First-principles data

rev-vdW-DF2 predicts that CaLa2PtAl3Ge2 (space group Amm2) has a DOS within ~0.2 eV of E_F of 0.443 states/eV per atom.
PBEsol gives NaCdIrH6 (space group F-43m, cubic) a computed minimum direct energy gap of 3.649 eV.
LDA gives Ge7Si (space group Cm, monoclinic) (strained +2.25% in shear between [100] and [010]) a total energy per atom referenced to zero strain of 1.542 meV per atom and a tangential stress of 0.992 GPa.
OFR2 gives Y3SbAsSe (space group C2, monoclinic) a V/N of 25.4 A^3/atom.
PBEsol predicts that AlB2-type ZrB2 (space group P6/mmm, hexagonal) has a DOS within ~0.4 eV of E_F of 0.097 states/eV per atom.
optB88-vdW gives TiRe2Mo (space group Fm-3m, cubic) a DOS within ~0.2 eV of E_F of 0.390 states/eV per atom and an average Fermi velocity of 3.959 10⁵ m/s.
r²SCAN gives TaNb2Cr2Mo (space group Cmmm, orthorhombic) (under biaxial strain of +2.4% in the (010) plane, other dimensions fixed) an average nearest-neighbour interatomic distance of 2.680 angstrom, a distance from tantalum to the closest atom in its first coordination shell of 2.655 angstrom and a d_max from Ta to its first coordination shell of 3.246 angstrom.
r²SCAN gives La4Mg3Ga (space group R-3m, rhombohedral) (uniaxial [1-100] strain of +3%) a DOS within ~0.2 eV of E_F of 1.087 states/eV per atom, a total energy per atom referenced to zero strain of 4.551 meV per atom and a uniaxial tensile stress (negative in compression) of 1.514 GPa.
HSE06 predicts that Ti7Cr (space group Cmmm, orthorhombic) has a computed bandgap of 0.00 eV.
r²SCAN predicts that TaPt (space group P4/mmm, tetragonal) has a cell length a of 2.806 angstrom, a c-axis lattice parameter of 4.107 angstrom, a density ρ of 19.31 g/cc and an average nearest-neighbour interatomic distance of 2.806 angstrom.
HSE06+D3(BJ) predicts that PF3 (space group Ama2) (at 2 GPa) has a computed bandgap of 7.27 eV.
PBEsol gives Pb5C4Ge (space group I-4m2, tetragonal) ((001) in-plane biaxial strain of -0.5%) a V/N of 20.7 A^3/atom.
SevenNet-l3i5 (machine-learned potential) gives SrMg4 (space group I4/m, tetragonal) a ΔH_f of 0.00 eV per atom.
PET-OMat-S (machine-learned potential) predicts that CrV2ScN (space group P4/mmm) has a ΔH_f of -0.35 eV per atom.
mTASK gives KBrCl2 (space group P63/mmc, hexagonal) (constrained to the RbBrCl2 lattice) a computed minimum direct energy gap of 3.614 eV.
HSE06 predicts that Zr3GeO8 (space group C2/m, monoclinic) has a computed bandgap of 3.89 eV.
HSE06 predicts that MgLaNi2P2 (space group P-3m1, trigonal) ((11-20) in-plane biaxial strain of -1%) has a V/N of 15.6 A^3/atom.
rVV10 predicts that Al2Te2ClBr (space group Cm, monoclinic) has a frequency of the lowest Γ-point optical mode (negative values denote imaginary frequencies) of 32.56 cm-1.
r²SCAN predicts that sphalerite (ZnS) ((111) in-plane biaxial strain of +0.5%) has a V/N of 19.7 A^3/atom. In experiments on unstrained ZnS (F-43m), the volume is 19.78 Å³/atom (diffraction).
PET-OMat-S (machine-learned potential) predicts that WMoSi2C4 (space group P3m1, trigonal) has an arithmetic mean of the Voigt and Reuss shear moduli of 55.87 GPa, an aggregate Young's modulus Y (VRH) of 154.2 GPa, a C11 of 334.7 GPa, a C12 of 118.6 GPa, a C13 of 147.0 GPa and a C33 of 459.3 GPa.
HSE06 gives Zr3Sc3Ru2Pd4 (space group I4/mmm, tetragonal) ((110) in-plane biaxial strain of -1.6%) a computed bandgap of 0.00 eV.
MACE-MPA-0+D3(BJ) (machine-learned potential) predicts that Hg5Se2Te3 (space group R3m, rhombohedral) has a bulk modulus K of 40 GPa.
PBEsol gives rock-salt ZrC (space group Fm-3m) (+1.5% biaxial strain in the (110) plane) (remark: without LO-TO splitting) a top zone-centre optical mode of 442 cm-1. Measurements on unstrained ZrC (Fm-3m) find a zone-centre TO phonon of 13 THz (zone-centre optical mode, TO and LO not distinguished).
r²SCAN predicts that Be3CdTe4 (space group Cm, monoclinic) has a hole effective mass (harmonic mean over directions) of 0.391 mₑ, an arithmetic mean of the Voigt and Reuss shear moduli of 28.92 GPa, an aggregate Young's modulus Y (VRH) of 73.35 GPa, a highest Γ-point phonon frequency of the simulation cell of 477.0 cm-1, a mixing enthalpy with respect to P63mc CdTe and P63mc BeTe of 69.07 meV per atom and a Hill-averaged Poisson ratio of 0.268.
EAM (force field) predicts that FePdCu2 (space group P4mm, tetragonal) (uniaxial [100] strain of +1%) (remark: without LO-TO splitting) has a top zone-centre optical mode of 261 cm-1.
r²SCAN gives Si2Ge3 (space group Imma, orthorhombic) (remark: without LO-TO splitting) a top zone-centre optical mode of 475 cm-1.
r²SCAN gives LaPd2Ga (space group R-3m) a V/N of 20.7 A^3/atom.
HISS gives tetragonal YSi2 ((001) in-plane biaxial strain of +0.5%) a computed bandgap of 0.00 eV. Measurements on unstrained YSi2 (phase not stated) find a band gap of 0 eV (metallic, no gap).
HSE06 predicts that Ca2RuNiGe2 (space group P-4m2, tetragonal) has a computed bandgap of 0.00 eV.
LDA predicts that LuVO4 (space group P2/c, monoclinic) has a computed bandgap of 1.71 eV. Experiment gives LuVO4 (I41/amd) a band gap of 3.79 eV (normal-incidence reflectance maximum).
r²SCAN+D4 gives θ-Al2O3 (space group C2/m) (+2% biaxial strain in the (001) plane, other dimensions held) a mean electronic dielectric constant ε_∞ of 2.990 and a static refractive index n(0) averaged over directions of 1.729. As measured, unstrained Al2O3 (phase not stated) has an electronic permittivity of 3.1 (from n squared). As measured, unstrained Al2O3 (sapphire, R-3c) has a refractive index of 1.76 (visible).
HSE06 gives KInC2O6 (space group R-3) a computed minimum direct energy gap of 5.994 eV.